DFT results

At the DFT (r2SCAN) level, orthorhombic Sr3LaB24 (Cmmm, #65) shows a V/N of 10.4 Å³ per atom.
According to DFT (r2SCAN), orthorhombic AlAsTe (Pca21, #29) has a V/N of 23.1 Å³ per atom.
According to r2SCAN+rVV10, cubic NH4Br (ammonium bromide) (P-43m, #215) has a V/N of 10.6 Å³ per atom. Experiment gives it a volume of 10.67 Å³/atom (diffraction).
According to DFT (r2SCAN), tetragonal La2Au3GaAl4 (P-4m2, #115) has a V/N of 20.6 Å³ per atom.
At the DFT (r2SCAN) level, tetragonal SrMgAgGe2 (I-4m2, #119) shows a V/N of 22.1 Å³ per atom.
According to r2SCAN+rVV10, monoclinic LiTlIn2I4 (P2/m, #10) has a V/N of 38.0 Å³ per atom.
According to r2SCAN+rVV10, monoclinic C13H12N4O (P21, #4) has a V/N of 9.3 Å³ per atom.
According to DFT (r2SCAN), orthorhombic Ca6ZnGa5 (Cmmm, #65) has a V/N of 24.3 Å³ per atom.